First-principles data

| Formula | Space group | System | Theory | Result | observed |
|---|---|---|---|---|---|
| sodium zinc antimonide (NaZnSb) | P4/nmm, #129 | - | PBE | mean atomic volume 25.0 Å3/atom | volume 24.61 Å³/atom (diffraction) |
| K4Zn3In2Sb3 | P3m1, #156 | - | r2SCAN+rVV10 | E_form -0.38 eV/atom | - |
| Cu2GaAlS4 | I-4, #82 | - | HSE06 | total magnetic moment per atom 0.00 μB/atom | - |
| AuAlO3 | C2/m, #12 | - | HSE06 | computed band gap E_g 2.85 eV | - |
| LaMnSbO | P4/nmm, #129 | - | r2SCAN+rVV10 | E_form -2.04 eV/atom | - |
| ZnZrNb2N4 | Pnnm, #58 | - | r2SCAN | ρ 7.66 g/cc; E_coh 6.14 eV/atom; DOS at the Fermi level 0.02 per eV per atom | - |
| Na2TlCrO4 | I-42m | - | r2SCAN+U | ρ 5.00 g/cc; E_compound − E_competing phases 40 meV per atom | - |
| caesium telluride (Cs2Te) | Pnma, #62 | NSP calculation | PBE | mean atomic volume 54.8 Å3/atom | - |
| NaCuSe | P4/nmm, #129 | - | r2SCANh | computed minimum vertical gap between the valence and conduction bands 1.23 eV; ρ 4.90 g/cc | - |
| RhAsS | P213 | - | r2SCAN+rVV10 | ρ 7.18 g/cc; E_compound − E_competing phases 7 meV per atom; E_coh 4.75 eV/atom | RhAsS (pyrite type, Pa-3): density 7.22 g/cm³ (298 K, X-ray density) |
| (N4H4)(Cl2)2 | P-1, #2 | - | r2SCAN+rVV10 | computed minimum vertical gap between the valence and conduction bands 2.36 eV | - |
| Pb2OF4 | C2/c, #15 | - | HSE06 | computed band gap E_g 2.33 eV | - |